Computed values

At the LDA level, PtCoAl4 (space group P4/mmm) shows a calculated bandgap energy of 0.00 eV. At the GGA-PBEsol level, MgSiN2 (space group P3m1) shows a calculated bandgap energy of 1.55 eV. In experiments on MgSiN2 (wurtzite-type superstructure, orthorhombic, Pna21), the band gap is 5.6 eV (powder, X-ray absorption and emission spectroscopy). At the LDA level, monoclinic ScGa3O6 (space group Cm) (ε_biax = +1% in the (001) plane) shows a calculated bandgap energy of 2.62 eV. According to HSE06@PBE, CuAu-ordered GaP0.5As0.5 has a calculated bandgap energy of 1.81 eV. In experiments on GaP0.5As0.5 (alloy, F-43m), the band gap is 2.0 eV (300 K). According to r2SCAN+rVV10, rhombohedral IrPt2NiSi2 (space group R-3m) has a calculated bandgap energy of 0.00 eV. According to HSE06@PBE, GaInN2 (space group P3m1) has a calculated bandgap energy of 1.23 eV. Measurements on In0.5Ga0.5N (alloy, wurtzite, P63mc) find a band gap of 1.75 eV (film, 295 K, optical absorption). At the SCAN level, orthorhombic InGaAlSb3 (space group Imm2) shows a calculated bandgap energy of 0.31 eV. According to GW (G₀W₀@PBE), macedonite (lead titanate) (ε_biax = -1% in the (110) plane) has a calculated bandgap energy of 3.50 eV. At the r2SCAN+D3(BJ) level, rhombohedral Ga2CS (space group R3m) (+1% uniaxial strain parallel to [0001]) shows a calculated bandgap energy of 1.17 eV. At the GFN1-xTB (tight binding) level, CSi7 (space group Pm) shows a calculated bandgap energy of 0.19 eV. According to HSE06, trigonal TiO2 (titanium dioxide) (space group P3_221) (+1.6% uniaxial strain parallel to [1-100]) has a calculated bandgap energy of 5.01 eV. As measured, unstrained TiO2 (anatase, I41/amd) has a band gap of 3.14 eV (powder, single-beam photoacoustic spectroscopy). At the SCAN level, GeSiO4 (space group P63) (at 12 GPa) shows a calculated bandgap energy of 5.17 eV. According to HSE06@PBE, tetragonal Ba3ZrHf2O9 (space group P4/mmm) has a calculated bandgap energy of 5.26 eV. At the HSE06 level, monoclinic W3HfSe5Te3 (space group Pm) shows a calculated bandgap energy of 0.00 eV. At the GGA-PBE level, PbSb2O6-type SrSb2O6 (space group P-31m) (+1.5% biaxial strain in the (0001) plane) shows a calculated bandgap energy of 2.47 eV. Measurements on unstrained SrSb2O6 (P-31m) find a band gap of 5.0 eV (powder, optical). According to HSE06, rhombohedral ordered In0.5Al1.5O3 (space group R3) has a calculated bandgap energy of 5.45 eV. According to LDA, rhombohedral Hg2AsCl (space group R3m) has a calculated bandgap energy of 0.00 eV. According to HSE06, Sc2InN3 (space group Immm) (+1.2% biaxial strain in the (001) plane) has a calculated bandgap energy of 2.30 eV. According to HSE06, orthorhombic HfGeO4 (hafnium germanate) (space group Cmmm) has a calculated bandgap energy of 3.38 eV. At the GGA-PBE level, trigonal Cd2HgZnS4 (space group P3m1) (ε_biax = -0.8% in the (0001) plane) shows a calculated bandgap energy of 0.65 eV. At the PW91 level, PbSc2ZrO6 (space group R32) shows a calculated bandgap energy of 2.38 eV. According to HSE03, monoclinic Pb4SSeTe2 (space group P2/m) has a calculated bandgap energy of 0.92 eV. At the GGA-PBE level, Sn2PbSi5 (space group Cmm2) (on the lattice of Sn2GeSi5) shows a calculated bandgap energy of 0.00 eV. At the HSE06 level, B3 zinc oxide (ε_biax = -1.5% in the (111) plane) shows a calculated bandgap energy of 2.31 eV. Measurements on unstrained ZnO (zinc blende, F-43m) find a band gap of 3.27 eV.